Computed values

rock-salt HfN [Fm-3m]
functional: DFT (PBE)
crystallographic density D$_{x}$: 13.63 g/cm3
average nearest-neighbor distance: 2.272 Å
cell parameter a: 4.544 Å
Hf-site bond length averaged over the 6 nearest neighbours: 2.272 Å
measured: density 14 g/cm³ (theoretical density), a = 4.5 Å (NaCl type)

PdNiTe$_{4}$ [P2/m, no. 10]
functional: PBE+D3(BJ)
atomic volume: 22.8 A^3/atom

InGaP$_{2}$ [P3m1, no. 156]
functional: DFT (PBEsol)
atomic volume: 22.7 A^3/atom

InAgSe [P4/mmm, no. 123], P = 15 GPa
functional: MS2
DOS within ~0.2 eV of E$_{F}$: 0.320 states/eV per atom
Fermi velocity averaged over the Fermi surface: 8.494 10⁵ m/s

Pb2HfTiO6 [P4mm], -1.5% biaxial strain in the (100) plane
functional: PBEsol+U
average electron effective mass: 0.32 m_e

CsCl-type PdLi [Pm-3m]
functional: DFT (PBEsol)
DOS within ~0.2 eV of E$_{F}$: 0.355 states/eV per atom
Fermi velocity averaged over the Fermi surface: 7.347 10⁵ m/s

HfZr$_{4}$C$_{2}$N$_{3}$ [R$\bar{3}$m, no. 166]
functional: DFT (PBE)
cell parameter a: 3.277 Å
c: 40.12 Å
crystallographic density D$_{x}$: 8.134 g/cm3
average nearest-neighbor distance: 2.296 Å
minimum first-shell coordination distance d$_{min}$ of C: 2.305 Å
longest C bond length in the first coordination shell: 2.307 Å

ScCu$_{2}$InO$_{4}$ [C2/m, no. 12], uniaxial [001] strain of +3%
functional: DFT (PBEsol)
remark: doubtful
average high-frequency dielectric constant: 5.708
long-wavelength index of refraction (isotropic average): 2.389

rock salt ScN [Fm$\bar{3}$m, no. 225]
functional: DFT (LDA)
DOS within ~0.2 eV of E$_{F}$: 0.036 states/eV per atom

TiTaCoAl5 [P4/mmm]
functional: EAM (force field)
elastic stiffness constant C$_{11}$: 135.3 GPa
elastic stiffness constant C$_{12}$: 136.8 GPa
elastic stiffness constant C$_{13}$: 98.71 GPa
elastic stiffness constant C$_{33}$: 115.5 GPa
elastic stiffness constant C$_{44}$: 41.82 GPa

L12 PdFe3 [Pm-3m], spins ferromagnetic
functional: DFT (LDA)
remark: doubtful: it includes the strain energy of another functional's geometry
ΔE$_{f}$: 0.18 eV per atom

Al$_{3}$Sb$_{2}$Bi [I$\bar{4}$m2, no. 119]
functional: DFT (PBE)
remark: without LO-TO splitting
ω$_{max}$(Γ): 316 cm^-1

NbP [I4$_{1}$md, no. 109], under biaxial strain of +1% in the (001) plane, other dimensions fixed
functional: DFT (PBEsol)
remark: without LO-TO splitting
ω$_{max}$(Γ): 383 cm^-1
measured: unstrained NbP (I41md): highest zone-centre phonon 391 cm⁻¹ (single crystal, Raman at room temperature)

PbNb$_{2}$O$_{6}$ [R3, no. 146], under biaxial strain of +1% in the (0001) plane, other dimensions fixed
functional: DFT (r2SCAN)
remark: doubtful
average electron effective mass: 5.78 m_e

Pb$_{2}$SeTe [P4mm, no. 99], uniaxial [001] strain of +0.5%
functional: DFT (PBEsol)
E$_{strain}$: 0.173 meV atom⁻¹
longitudinal stress in uniaxial tension (+) or compression (−): 0.368 GPa

zinc-blende BeSe [F-43m], +4.5% shear strain between [110] and [001]
functional: r²SCANh
calculated minimum vertical band gap: 5.288 eV
measured: unstrained BeSe (zincblende, F-43m): smallest direct gap 5.5 eV (direct gap at zone centre)

Sn$_{2}$Si$_{3}$Ge$_{5}$ [I$\bar{4}$m2, no. 119], -1.5% equibiaxial strain in (100)
functional: MACE-MPA-0 (machine-learned potential)
E$_{strain}$: 4.015 meV atom⁻¹
mean in-plane stress σ$_{∥}$ (positive = tensile): -1.787 GPa

VNiCu [Imm2, no. 44], uniaxial [001] strain of +3%
functional: DFT (r2SCAN)
total DOS at the Fermi energy: 0.611 states/eV per atom
Fermi velocity averaged over the Fermi surface: 3.709 10⁵ m/s

α-quartz SiO$_{2}$
functional: rSCAN
remark: doubtful: it includes the strain energy of another functional's geometry
total energy with respect to the P6222 structure: -14.44 meV atom⁻¹

Al$_{3}$BN$_{4}$ [P3m1, no. 156]
functional: DFT (PBEsol)
atomic volume: 9.4 A^3/atom

MnRu$_{6}$Al [P4/mmm, no. 123], using the MnNi$_{6}$Al cell parameters
functional: DFT (PBE)
magnetization M: 0.10 μB per atom

SrC$_{2}$N$_{2}$S$_{2}$ [C2/c, no. 15], uniaxial [010] strain of -2.4%
functional: DFT (PBE)
E$_{strain}$: 0.873 meV atom⁻¹
longitudinal stress in uniaxial tension (+) or compression (−): -0.577 GPa

LaTe$_{2}$I$_{2}$, isolated sheet, using the HfTe$_{2}$I$_{2}$ cell parameters
functional: DFT (r2SCAN)
orientationally averaged effective hole mass (harmonic average): 0.648 m_e

HfZrTi2O8 [Pmm2], +3.6% uniaxial strain along [001], other dimensions held
functional: HSE06+D3(BJ)-ATM
calculated band gap: 3.66 eV